Compound  Symmetry  Case  lab value  Method  Result
CaY2O4(102)  Pnma, No. 62  -  -  DFT-r2SCAN  surface energy 1.2 J/m2
LaMoB4  Cmmm, No. 65  -  -  r²SCAN+rVV10  formation energy -0.5 eV/atom
Zr3Ti3W4Se6S14  P3, No. 143  -  -  r²SCAN+rVV10  density 5.35 g/cm³; energy above competing phases 16 meV/atom; cohesive energy 5.47 eV/atom
Ti4Cd4B7  P-3m1, No. 164  -  -  DFT-r2SCAN  net magnetic moment 0.0 μB/atom
In8SbP7  F-43m  -  -  r²SCAN+rVV10  formation energy -0.3 eV/atom
Ag3PTe4  Pmn2_1, No. 31  -  -  r²SCAN+rVV10  bulk modulus 41 GPa
AlTi6O3  R-3m, No. 166  -  -  DFT-r2SCAN  net magnetic moment 0.0 μB/atom
MnPdGe  P-62m  (11-21) surface, slab: large  -  RPBE  adsorption energy of O by RPBE 0.30 eV
Ti6Ru6OsAl(51-3)  C2/m, No. 12  -  -  DFT-r2SCAN  surface energy 2.9 J/m2
Ni5AlP(112)  P4/mmm, No. 123  non-spin-polarized  -  DFT-r2SCAN  work function 4.9 eV
NaGdZn6V16O48  P1  -  -  DFT-HSE06  calculated band gap 3.8 eV
NaCu2SbSe4  I-42m, No. 121  -  -  DFT-HSE06  formation energy -0.4 eV/atom
Be12Hf13Te12  Pmmn, No. 59  -  -  r²SCAN+rVV10  volume 20 Å³/atom
Ni2Sn4Te  P-3m1  (0001) surface, no spin  -  DFT-r2SCAN  surface energy 0.0 J/m2
LaHg2Ga3(010)  Cmcm, No. 63  -  -  DFT-r2SCAN  surface energy 0.5 J/m2
Zr7TiNi8BAs7  Cm, No. 8  -  -  DFT-r2SCAN  volume 15 Å³/atom
Li3InV2O8  R3, No. 146  -  -  DFT-r2SCAN  bulk modulus 64 GPa
Cu2VI5  Pm, No. 6  -  -  DFT-r2SCAN  density 5.27 g/cm³; energy above competing phases 22 meV/atom; cohesive energy 2.79 eV/atom; states at Fermi level 0.66 per eV per atom
In10Ga4Se21  P31c, No. 159  -  -  DFT-HSE06  calculated least direct gap 1.40 eV
BiAsO4  I4_1/amd, No. 141  -  BiAsO4 (P21/c): volume 13.35 Å³/atom (diffraction)  DFT-HSE06  volume 14 Å³/atom
WTeO6  P21/c  -  -  r²SCAN+U  bulk modulus 87 GPa
Tl2In2SeS3  C2/c, No. 15  carriers: holes  -  HSE06 with spin-orbit coupling where it matters, at 300 K  density-of-states mass of the holes in HSE06 0.47 mₑ
Ca3CdZnAs2Se2  R3m, No. 160  -  -  r²SCAN+rVV10  volume 24 Å³/atom
Sr5O4Te  Cmmm, No. 65  -  -  HISS  calculated band gap by HISS 3.35 eV; calculated excess of the least direct gap over the band gap by HISS 0.02 eV